Simulation summary

| formula | symmetry | case | method | remark | result | measured |
|---|---|---|---|---|---|---|
| β-SnLi2O3 | - | - | r2SCAN meta-GGA | - | hole polaron binding energy (Fröhlich model) 442 meV; electron polaron binding energy (Fröhlich model) 158 meV | - |
| SrSi2O5 | Cmce | hole carriers | r2SCAN+SOC | - | Seebeck coefficient S at T = 300 K and doping concentration 1e+18 cm⁻³ 658 μV K⁻¹; Seebeck coefficient S at T = 300 K and doping concentration 1e+19 cm⁻³ 460 μV K⁻¹; Seebeck coefficient S at T = 300 K and doping concentration 1e+20 cm⁻³ 264 μV K⁻¹; Seebeck coefficient S at T = 300 K and doping concentration 1e+21 cm⁻³ 81 μV K⁻¹ | - |
| AuGeAs | C2 | - | r2SCAN meta-GGA | - | max. polar LO freq. 260 cm⁻¹ | - |
| BeSiSb2 | I-42d | electron carriers | HSE06+SOC | - | maximum power factor per unit relaxation time (PF/τ) at 300 K 5.9 ×10¹⁰ W/(m K² s); maximum power factor per unit relaxation time (PF/τ) at 600 K 25 ×10¹⁰ W/(m K² s); maximum power factor per unit relaxation time (PF/τ) at 900 K 57 ×10¹⁰ W/(m K² s) | - |
| Co5GaS8 | F-43m | - | r2SCAN+U and HSE06 | - | single-crystal elastic constant C11 162 GPa; single-crystal elastic constant C12 86.2 GPa; single-crystal elastic constant C44 66.3 GPa | - |
| rock-salt CaO | Fm-3m | - | r2SCAN meta-GGA | without LO-TO splitting | highest Γ-point phonon frequency 284 cm⁻¹ | highest zone-centre phonon 295 cm⁻¹ (infrared dielectric response) |
| Mo5Bi14O36 | C2 | - | r2SCAN meta-GGA | - | effective e_33 along the optimum direction 0.93 C m⁻²; maximum longitudinal piezoelectric strain coefficient 7.6 pC/N; largest piezoelectric shear constant d 10.2 pC/N; hydrostatic d coefficient magnitude 9.3 pC/N; effective g_33 along the optimum direction 20.3 mV m/N; maximum thickness-mode electromechanical coupling coefficient k_t² 1.9 % | - |
| Sr6Te3Se2S | C2/m | at 600 K | r2SCAN+rVV10 | - | lattice thermal conductivity along the a axis 2.8 W/m-K; lattice thermal conductivity along [010] 2.6 W/m-K; κ_L along c 2.5 W/m-K | - |
| Sr3InB3O9 | R-3 | at 600 K | r2SCAN meta-GGA | - | phonon frequency at 50% of cumulative κ_lat (grain size 100 nm) 54 cm⁻¹; phonon frequency at 90% of cumulative κ_lat (grain size 100 nm) 200 cm⁻¹ | - |
| NaDy(SO4)2·H2O | P3121 | - | r2SCAN meta-GGA | signs depend on the cell's orientation | second-order non-linear optical coefficient d11 0.01 pm/V | - |
| C6H6N2O8U | Pc | - | r2SCAN+rVV10 | - | average on-site force constant of U 775 N/m; average on-site force constant of C 820 N/m; average on-site force constant of O 405 N/m; average on-site force constant of N 627 N/m; average on-site force constant of H 232 N/m | - |
| Ag2GeO3 | Cmc21 | electron carriers | HSE06+SOC | - | maximum power factor per unit relaxation time (PF/τ) at 300 K 2.5 ×10¹⁰ W/(m K² s); maximum power factor per unit relaxation time (PF/τ) at 600 K 6.9 ×10¹⁰ W/(m K² s); maximum power factor per unit relaxation time (PF/τ) at 900 K 13 ×10¹⁰ W/(m K² s) | - |
| Rb3NaW2O8 | P-3m1 | - | r2SCAN meta-GGA | - | W–O nearest-neighbor distance 1.77 Å; Na–O nearest-neighbor distance 2.44 Å; Rb–O nearest-neighbor distance 2.69 Å | - |
| LiTbP4O12 | C2/c | - | r2SCAN meta-GGA | - | clamped-ion dielectric permittivity ε(∞) 2.61; ionic dielectric constant ε_ion 3.58; RI 1.62; birefringence 0.019; below-gap reflectance 0.055; optical polarizability 18.5 Å³ per formula unit | - |
| ZrAsO4F | C2/m | - | r2SCAN meta-GGA | - | Zr RMS displacement per axis at 0 K 0.033 Å; As RMS displacement per axis at 0 K 0.033 Å; O RMS displacement per axis at 0 K 0.060 Å; F RMS displacement per axis at 0 K 0.063 Å | - |
| AmAsO4 | I41/a | - | r2SCAN meta-GGA | - | lattice vibrational free energy at 50 K 69 meV per atom; lattice vibrational free energy at 100 K 68 meV per atom; lattice vibrational free energy at 200 K 57 meV per atom; lattice vibrational free energy at 298 K 40 meV per atom; lattice vibrational free energy at 600 K -49 meV per atom; lattice vibrational free energy at 1000 K -221 meV per atom | - |
| AuNiAgO4 | Imma | - | r2SCAN+U | may be too low, without LO-TO splitting | ω_max 581 cm⁻¹ | - |
| 12R-AlNaCs2F6 | - | - | r2SCAN meta-GGA | - | static k value 6.1 | - |
| SbSiTe3 | R-3 | - | r2SCAN meta-GGA | - | VBM shift per unit temperature at 300 K excluding lattice expansion -0.02 meV/K; ZPR_v at fixed lattice constants 13 meV; fixed-lattice ΔE_VBM(300 K) 9 meV | - |
| SnCa2O4 | Pbam | - | r2SCAN meta-GGA | - | max. polar LO freq. 654 cm⁻¹ | - |
| Y2AuSn | Amm2 | Sn 3d core level, reference: white tin, in space group 141 | r2SCAN meta-GGA | - | binding energy relative to the Fermi level 484.30 eV; BE shift -0.60 eV; core-level shift in the initial-state approximation -0.77 eV; relaxation contribution to the binding energy shift 0.17 eV | - |
| CaSn(H2PO2)6 | R-3 | - | r2SCAN+rVV10 | - | average on-site force constant of Ca 140 N/m; average on-site force constant of Sn 464 N/m; average on-site force constant of H 153 N/m; average on-site force constant of P 897 N/m; average on-site force constant of O 344 N/m | - |
| beta-CoO2H | - | hole carriers | r2SCAN+U+SOC | - | Seebeck coefficient S at T = 900 K and doping concentration 1e+18 cm⁻³ 859 μV K⁻¹; Seebeck coefficient S at T = 900 K and doping concentration 1e+19 cm⁻³ 661 μV K⁻¹; Seebeck coefficient S at T = 900 K and doping concentration 1e+20 cm⁻³ 462 μV K⁻¹; Seebeck coefficient S at T = 900 K and doping concentration 1e+21 cm⁻³ 266 μV K⁻¹ | - |
| HfSrO3 | Pnma | - | r2SCAN meta-GGA | - | rms displacement of O along one axis at 0 K 5.9 pm; rms displacement of O along one axis at 300 K 8.7 pm; rms displacement of Sr along one axis at 0 K 4.1 pm; rms displacement of Sr along one axis at 300 K 8.5 pm; rms displacement of Hf along one axis at 0 K 2.6 pm; rms displacement of Hf along one axis at 300 K 5.3 pm | - |